Q: What does DFT (PBE) give for a trigonal ordered Mg0.5Zn0.5Se(11-20) slab (P3m1) (8.3 Å thick layer)?
A: The ionisation energy is 5.97 eV.

Q: What does DFT (PBE) give for an orthorhombic Cu2 Rh1 Zr3(100) slab (Cmmm) (9.1 Å thick layer)?
A: The calculated band-gap energy is 0.00 eV.

Q: What does HSE06 hybrid DFT give for a trigonal ordered Sc0.5Al0.5N(11-20) slab (P3m1) (8.3 Å thick layer)?
A: The calculated minimum direct band gap is 3.151 eV.

Task: estimate the DFT (PBEsol) result for P replacing As (next to 2 As, 2 Cr and 4 V) in orthorhombic As2 Cr1 V1 (Pmc21) (with 6.25% phosphorus).
Answer: density of electronic states g(E) within roughly 0.4 eV on either side of the Fermi level 0.804 states/eV per atom

Q: What does DFT (PBE) give for a Th2S3-type Ti2O3(100) slab (11.8 Å thick layer)?
A: The surface energy per unit area is 1.19 J m-2.

Q: What does RPBE give for CsCl-type LiPd?
A: The density of electronic states g(E) within roughly 0.4 eV on either side of the Fermi level is 0.316 states/eV per atom.

Task: estimate the r2SCAN meta-GGA result for a hexagonal N2 Ta1 V1(11-20) slab (P-6m2) (5.7 Å thick layer).
Answer: density of electronic states g(E) within roughly 0.2 eV on either side of the Fermi level 0.357 states/eV per atom, spin polarization around the Fermi energy -19.61 % and maximum spin magnetic moment on a single atom 1.211 μB

Task: estimate the HSE06 hybrid DFT result for Te replacing Cl in a sheet of Cl2 Pb1 (with 4.17% tellurium) (remark: doubtful).
Answer: E_vac − E_CBM 6.23 eV

Q: What does DFT (PBEsol) give for a neutral Si vacancy in MoSiC2 (P63mc) (32-atom cell)?
A: The mean outward relaxation of the nearest neighbours around the defect is 0.211 angstrom and the largest atomic shift in the host crystal is 0.328 angstrom.

Task: estimate the DFT (PBE) result for a hexagonal Co1 Cu1(11-20) slab (P-6m2) (6.1 Å thick layer).
Answer: density of electronic states g(E) within roughly 0.2 eV on either side of the Fermi level 1.033 states/eV per atom, spin polarization around the Fermi energy -71.43 % and maximum spin magnetic moment on a single atom 1.820 μB

Q: What does vdW-DF-C09 give for a trigonal C3 Ta2 V1(10-10) slab (P-3m1) (5.4 Å thick layer)?
A: The density of electronic states g(E) within roughly 0.2 eV on either side of the Fermi level is 0.395 states/eV per atom.

Q: What does HSE06@PBE give for a tetragonal ordered Al0.5Ga0.5As(100) slab (P-4m2) (10.2 Å thick layer)?
A: The E_vac − E_CBM is 4.08 eV.

Task: estimate the DFT-LDA result for a neutral missing S atom in Zr2CS MAX phase (supercell size: 32 atoms, reference: pure elements) (remark: doubtful: it includes the strain energy of another functional's geometry).
Answer: ΔEf 4.93 eV

Task: estimate the DFT (PBEsol) result for S replacing P in hexagonal Br2 P1 Pb2 Rb1 (P-6m2) (1-in-4 replacement) (remark: doubtful).
Answer: calculated largest gap near EF 0.248 eV

Q: What does rev-vdW-DF2 give for an ultrathin sheet of monoclinic Hf1 S2 Se2 Sn1 (P2/m) (1-layer slab) (remark: doubtful)?
A: The work function φ is 6.32 eV.

Q: What does r2SCAN+SOC give for rhombohedral Cu1 Ir1 Sc4 Zn2 (R-3m) (remark: doubtful: the average over energy may be far from the value at the Fermi level itself, and can even change the other way)?
A: The density of electronic states g(E) within roughly 0.4 eV on either side of the Fermi level is 0.566 states/eV per atom.

Q: What does DFT (PBEsol) give for Zn replacing Ir in cubic Ir1 Si1 (P213) (1-in-16 replacement)?
A: The calculated highest occupied to lowest unoccupied eigenvalue gap is 0.000 eV.

Q: What does DFT-LDA give for a wurtzite CdTe(10-10) slab (P63mc) (16.2 Å thick layer)?
A: The calculated band-gap energy is 0.88 eV.
As measured, CdTe (wurtzite, P63mc) has a band gap of 1.53 eV (nanostructure, micro-photoluminescence).

Q: What does DFT (PBEsol) give for In substituting for Ge (site 4 of 4) in Pt2GeSi (Pm) (1 in 8) (remark: doubtful: the average over energy may be far from the value at the Fermi level itself, and can even change the other way)?
A: The density of electronic states g(E) within roughly 0.4 eV on either side of the Fermi level is 0.245 states/eV per atom.

Task: estimate the PET-OMat-S (machine-learned potential) result for D019 Mg0.25Cd0.75 (P63/mmc).
Answer: enthalpy of formation -0.07 eV per atom
Experiment gives it a formation enthalpy of -20.8 kJ/mol for MgCd3 (298 K).

Task: estimate the DFT (PBEsol) result for an orthorhombic Nb1 Si4 Ti1(010) slab (Amm2) (3.5 Å thick layer).
Answer: work function φ 4.70 eV

Q: What does DFT (PBEsol) give for an ultrathin sheet of Ga3 S1 Te2?
A: The enthalpy of formation is -0.39 eV per atom.

Task: estimate the DFT-LDA result for rhombohedral ordered AlP0.5As0.5 (R3m) (remark: doubtful: it includes the strain energy of another functional's geometry).
Answer: enthalpy of formation -0.54 eV per atom

Q: What does DFT (PBEsol) give for orthorhombic Pt1 Ru5 (Pmmn)?
A: The B0 is 339 GPa.

Q: What does DFT (PBE) give for Ga replacing Al in Cr2AlB2 MAB phase (1 in every 5, with +1% equibiaxial strain parallel to (100) in the ordered crystal's frame)?
A: The density of electronic states g(E) within roughly 0.4 eV on either side of the Fermi level is 0.533 states/eV per atom.

Task: estimate the DFT (PBEsol) result for cubic O6 Sn1 Sr2 Zr1 (Fm-3m).
Answer: ε∞ (isotropic average) 4.311, directionally averaged long-wavelength refractive index 2.076 and optical birefringence (extraordinary minus ordinary) 0.000

Q: What does DFT (PBE) give for In2Ga3P3As2 (Cm)?
A: The cell parameter a is 13.55 angstrom, the b-axis lattice constant is 4.087 angstrom and the cell parameter along the c axis is 9.990 angstrom.

Task: estimate the r2SCAN meta-GGA result for a monoclinic Ge2 Pb1 Si1(010) slab (Cm) (8.4 Å thick layer) (remark: doubtful: it includes the strain energy of another functional's geometry).
Answer: surface energy per unit area 0.81 J m-2

Task: estimate the DFT-LDA result for a rhombohedral Ba1 I1 P1 Sr1(11-20) slab (R3m) (9.2 Å thick layer) (remark: doubtful: it includes the strain energy of another functional's geometry).
Answer: surface energy per unit area 0.66 J m-2

Q: What does DFT (PBEsol) give for a (11-20)-oriented slab of Zr (around 8 angstroms thick, outermost zirconium swapped out for scandium)?
A: The density of electronic states g(E) within roughly 0.2 eV on either side of the Fermi level is 1.297 states/eV per atom.

Task: estimate the DFT (PBEsol) result for a neutral missing Ti atom (next to 6 N) in rhombohedral C1 N3 Ti2 Zr2 (R3m) (simulation box of 32 atoms).
Answer: density of electronic states g(E) within roughly 0.4 eV on either side of the Fermi level 0.271 states/eV per atom

Task: estimate the DFT (PBE) result for a neutral As vacancy (next to 6 Ag and 3 Na) in Na3Sc3Ag6As4P2 (P321) (36-atom cell, from the pure elements).
Answer: ΔEf 1.16 eV